Computed values

- Be4SrBaP4 (Cmmm): r²SCAN cell volume per atom 17 Å^3/atom
- PdNiK2F6 (P4/mmm): HSE cell volume per atom 15 Å^3/atom
- NiGeS (Pca21): r²SCAN+rVV10 cell volume per atom 15 Å^3/atom
- Nb2Ta6ZrS (P4/nmm), nonmagnetic calculation: GGA-PBE cell volume per atom 18 Å^3/atom
- Sn2ScCsS6 (P63/mcm): GGA-PBE cell volume per atom 32 Å^3/atom
- BaCdSn (P-62m): r²SCAN cell volume per atom 33 Å^3/atom
- CaAg2F8 (I422): r²SCAN cell volume per atom 15 Å^3/atom
- CaGe2Cl4 (P-3m1): r²SCAN+rVV10 cell volume per atom 28 Å^3/atom
- KMgNiF7 (P-1): r²SCAN cell volume per atom 12 Å^3/atom
- MnLi4OCl4 (P3m1): r²SCAN cell volume per atom 16 Å^3/atom
- VTeSe (P21/m): r²SCAN cell volume per atom 24 Å^3/atom
- BiRb2Cl4 (I4/mcm): r²SCAN cell volume per atom 34 Å^3/atom
- ZnSrSi (P63/mmc): r²SCAN cell volume per atom 24 Å^3/atom
- CaHfO3 (calcium hafnate) (R-3): GGA-PBE cell volume per atom 14 Å^3/atom
- LiNaTe (P-62m): GGA-PBE cell volume per atom 25 Å^3/atom; vs experiment: LiNaTe (Pnma): volume = 25.07 Å³/atom (diffraction)
- Ir2As (Fm-3m): r²SCAN cell volume per atom 16 Å^3/atom
- PtTl2I6 (P21/c): r²SCAN+rVV10 cell volume per atom 36 Å^3/atom
- TcLi2Cl6 (R-3): r²SCAN+rVV10 cell volume per atom 21 Å^3/atom
- MoTiC2 (P63/mmc): r²SCAN cell volume per atom 10 Å^3/atom
- BaTlBr3 (Pnma): r²SCAN cell volume per atom 37 Å^3/atom
- LuTaON2 (Pnma): r²SCAN cell volume per atom 12 Å^3/atom
- Ti2SiO5 (I41/amd): r²SCAN+U cell volume per atom 12 Å^3/atom
- PrCsSe2 (R-3m): GGA-PBE cell volume per atom 36 Å^3/atom
- K2Lu2MnO5 (R3m): r²SCAN cell volume per atom 15 Å^3/atom
- Cu2SiP2 (I-42d): HSEsol cell volume per atom 15 Å^3/atom
- FeLi2O4 (I-42d): GGA-PBE cell volume per atom 12 Å^3/atom
- In2TlCsTe4 (I422): r²SCAN+rVV10 cell volume per atom 36 Å^3/atom
- LaLiO (P4/nmm): vdW-DF3-opt2 cell volume per atom 17 Å^3/atom
- Ca2Fe3O7 (P-1): r²SCAN cell volume per atom 11 Å^3/atom
- CsNpF6 (R-3): r²SCAN cell volume per atom 19 Å^3/atom
- TiLaO3Se (C2/m): GGA-PBE cell volume per atom 17 Å^3/atom
- NiMn2SrAs2 (P2/c): r²SCAN cell volume per atom 19 Å^3/atom